{"formula": "GaAg6Au5", "case": "thin (001)-oriented layer, about 12 Å thick ({110} on the underlying tetragonal axes), with In for the outermost Ag", "xc": "GGA-PBEsol", "calculated energy gap [eV]": 0.00}
{"formula": "AgAlSe2", "sg": "R-3m", "expt.": "AgAlSe2 (I-42d): band gap 2.55 eV", "xc": "HSE12", "calculated energy gap [eV]": 2.12}
{"formula": "(111)-oriented Fe3As surface", "sg": "No. 221", "case": "6.2 Å film", "xc": "HSEsol", "calculated energy gap [eV]": 0.00}
{"formula": "(100)-oriented NbZrHf2N4 surface", "sg": "No. 119", "case": "4.5 Å film", "xc": "HSE", "calculated energy gap [eV]": 0.00}
{"formula": "SnGe3Se3S", "sg": "No. 38", "xc": "GGA-PBEsol", "calculated energy gap [eV]": 0.55}
{"formula": "(11-20)-oriented Al4InAs4Sb surface", "sg": "No. 160", "case": "8.3 Å film", "xc": "SG4", "calculated energy gap [eV]": 0.94}
{"formula": "(0001)-oriented Al4Pt2Ti surface", "sg": "No. 166", "case": "13.8 Å film", "xc": "HSE12s", "calculated energy gap [eV]": 0.00}
{"formula": "SnNi2Sb", "case": "thin (010)-oriented layer, about 10 Å thick (on the ordered crystal's own axes), with Ge for the outermost Sn", "xc": "HSE", "calculated energy gap [eV]": 0.00}